GaScLa2O6 (#14) was studied in MACE-MPA-0 (machine-learned potential), where its compression modulus equals 159 GPa.
Within PBE+U, Ni6AgLuO8 (#148) is found to have a magnetic moment of 0.0 μB/atom.
Bi3TiHfCu (#25) was studied in PBEsol, where its mean atomic volume equals 22 A^3/atom.
Within LAK, Fe2TiO5 (Cmc21) (+3% uniaxial strain along [100]) is found to have a computed Eg^dir of 1.960 eV. In experiments on unstrained Fe2TiO5 (alloy, Cmcm), the smallest direct gap is 2.16 eV (diffuse reflectance).
NbMnO4 (#119) was studied in TPSS, where its electronic DOS in a window of about ±0.2 eV centered on the Fermi energy equals 0.245 states/eV per atom, its degree of spin polarisation around EF equals 81.90 % and its largest local magnetic moment (spin contribution) equals 3.637 Bohr magnetons.
wurtzite AlN (P63mc) (+1% uniaxial strain along [11-20]) was studied in r2SCAN, where its harmonic average of the effective mass of holes over crystal directions equals 0.680 m₀, its strain-induced change in total energy equals 1.081 meV atom⁻¹ and its longitudinal stress in uniaxial tension (+) or compression (−) equals 3.424 GPa.
MoHfS4 (P-6m2) was studied in PBE+D3(BJ), where its formation energy equals -1.2 eV/atom.
Within PET-OMAD-S (machine-learned potential), Ba10N5ClBr4 (#166) (+2.25% strain applied along the [11-20] axis) is found to have a mean atomic volume of 28 A^3/atom.